berlinite AlPO4 (P3221): theory against experiment

Formation energy
- calculated, DFT (PBE): -2.624 eV/atom
- measured: -1733.4 kJ/mol, or -2.9942 eV/atom (formation enthalpy, berlinite, 298.15 K)
- measured: -1734 kJ/mol, or -2.995 eV/atom (formation enthalpy, hexagonal, 298.15 K)
- measured: -1733 kJ/mol, or -2.9936 eV/atom (formation enthalpy, hexagonal, 298 K)
- measured: -1734 kJ/mol, or -2.995 eV/atom (formation enthalpy, berlinite, hexagonal, 298 K)

Density
- calculated, DFT (PBE): 2.453 g/cm³
- measured: 2.59 g/cm³ (hexagonal, 298 K)
- measured: 2.618 g/cm³ (berlinite, calculated from X-ray cell)
- measured: 2.56 g/cm³ (trigonal, single crystal, 298 K)

Volume
- calculated, MACE-MPA-0+D3(BJ) (machine-learned potential): 12.95 Å³/atom
- calculated, SevenNet-l3i5 (machine-learned potential): 13.78 Å³/atom
- calculated, CHGNet 0.3.0 (machine-learned potential): 13.93 Å³/atom
- calculated, DFT (PBE): 13.75 Å³/atom
- measured: 12.86 Å³/atom (diffraction)